Calculated properties

formula	symmetry	system	method	remark	volume [Å³ per atom]	measured
Ca2MgGa7	P-4m2	-	r²SCAN	-	20.2	-
antifluorite magnesium methanide	-	-	r²SCAN	-	13.2	-
Sr4SbBiO	I4mm	-	r²SCAN	-	31.5	-
MnCo2Ga4	P4/mmm	-	GGA-PBEsol	-	13.0	-
Cu3Ni3Li2	R-3m	superlattice, 1/1 stacking	GGA-PBEsol	-	10.8	-
triiron silicide (Fe3Si)	Pm-3n	-	HSE	doubtful	12.2	Fe3Si (Fm-3m): volume = 11.34 Å³/atom (diffraction)
Pt2Al3	P-3m1	-	r²SCAN	-	15.9	-
Ta2NiRh	Pmm2	superlattice, 1/1 stacking	AM05	-	14.7	-
A15 Nb3Al	Pm-3n	-	r²SCAN	-	17.4	-
Cu4Ge2Se3S3	Pmm2	superlattice, 1/1 stacking	GGA-PBEsol	-	19.5	-
Y6PdPtZn4	Pmmm	superlattice, 2/2 stacking	r²SCAN	-	22.1	-
ZrNbC	P-3m1	superlattice, 4/4 stacking	SCAN+rVV10	-	15.5	-
Mg4NiPdAl2	P-3m1	superlattice, 2/2 stacking	MACE-MPA-0 (machine-learned potential)	-	17.5	-
Ca2CdZnSe2S2	Pm	superlattice, 2/2 stacking	GGA-PBEsol	-	27.6	-
CrFeIrPt	Pmm2	1 + 1 superlattice	MACE-MPA-0 (machine-learned potential)	not the ground state	13.6	-
Ga2AlInPAs3	Pm	superlattice, 1/1 stacking	MACE-MPA-0 (machine-learned potential)	-	24.2	-
4H-SnS2	P63mc	-	HSE06+D3	-	23.5	-
PdTeSe	P3m1	1 + 1 superlattice	r²SCAN+D3(BJ)	-	21.9	-
Ca2LuGeN	P4/mmm	-	BLYP	-	21.7	-
CaPd2Al	Pmmn	-	r²SCAN	-	20.1	-
Mn2AlIn	P4/mmm	-	r²SCAN	doubtful	16.2	-
Cs2Tl2NiPdSe4	Pmn21	superlattice, 2/2 stacking	HSE	-	30.6	-
Ca4Pt4AlCd	Pmmn	superlattice, 2/2 stacking	PET-OMAD-S (machine-learned potential)	-	21.3	-
Hf2CSe	R3m	-	HSE03	-	15.8	-
LaCN2Br	P21/m	-	GGA-PBEsol	-	16.4	-
ordered Sn0.5Ge0.5S	Pmc21	superlattice, 1/1 stacking	r²SCAN+rVV10	-	22.6	-
AlGaN2	R3m	2 + 2 superlattice	HSE	-	10.9	-
rock-salt titanium mononitride	-	-	GFN1-xTB (tight binding)	-	9.2	volume = 9.49 Å³/atom (diffraction)
TiCo2Si	Fm-3m	-	GGA-PBEsol	-	11.4	-
chalcopyrite CuBSe2	I-42d	-	rSCAN	-	16.9	-
RuB2	Pmmn	-	GGA-PBEsol	-	8.8	volume = 8.97 Å³/atom (diffraction)
GdCu2	Imma	-	r²SCAN	-	17.9	-